Simulation summary

Task: estimate the PBEsol result for Li2CaSiO4 (P3121).
Answer: cell volume per atom 10.6 Å3/atom
In experiments on Li2CaSiO4 (I-42m), the volume is 10.33 Å³/atom (diffraction).